DFT results

LDA predicts that CaNiN [P4/mmm] has a density of states within about 0.2 eV of the Fermi energy of 0.497 states/eV per atom and a Fermi velocity averaged over the Fermi surface of 4.579 10⁵ m/s.
r²SCAN gives RbAuCl4 [P2_1/c] a ΔHf of -1.12 eV/atom. Experiment gives RbAuCl4 (C2/c) a formation enthalpy of -614 kJ/mol (isoperibol solution calorimetry).